## BaNbSbO6 (No. 149)
r²SCAN results
volume: 15.8 Å³/atom

## zinc silicon nitride (No. 160)
MACE-MPA-0 (machine-learned potential) results
volume: 10.9 Å³/atom

## LaNdO3 (No. 156)
MACE-MPA-0 (machine-learned potential) results
volume: 16.1 Å³/atom

## Nb4CN2 (I4/mmm)
PET-OMAD-S (machine-learned potential) results
volume: 11.9 Å³/atom

## Cd4Hg2SeS5 (No. 156)
GGA-PBEsol results
volume: 25.5 Å³/atom

## RbMg2AsS (I-4m2)
PET-MAD-S 1.6 (machine-learned potential) results
volume: 30.4 Å³/atom

## fcc nickel
DFT-LDA results
volume: 10.1 Å³/atom
expt.: volume 10.94 Å³/atom (diffraction)

## Pt4Se7Te (No. 8)
r²SCAN+rVV10 results
remark: doubtful: it relaxed to a cell whose proportions differ from the given one's by over 8%
volume: 21.6 Å³/atom

## Al2Cu (No. 71)
EAM (force field) results
remark: doubtful: it relaxed to a cell whose proportions differ from the given one's by over 8%
volume: 13.7 Å³/atom
expt.: Al2Cu (I4/mcm): volume 14.96 Å³/atom (diffraction)

## GaInO3 (No. 146)
SevenNet-l3i5 (machine-learned potential) results
volume: 12.0 Å³/atom
expt.: GaInO3 (P63/mmc): volume 11.42 Å³/atom (diffraction)

## Mg6P3Br2Cl (No. 155)
GGA-PBE results
volume: 25.2 Å³/atom

## Co3Al4 (No. 8)
PET-OMat-S (machine-learned potential) results
volume: 13.0 Å³/atom

## Fe2Co6PdPtNi6 (I-42m)
GGA-PBEsol results
volume: 11.1 Å³/atom

## InGa4As5 (No. 44)
PET-OMat-S (machine-learned potential) results
volume: 24.9 Å³/atom

## Zn3SiSe (No. 156)
rev-vdW-DF2 results
volume: 19.8 Å³/atom

## Sr2TiSnO6 (Fm-3m)
r²SCAN results
volume: 12.6 Å³/atom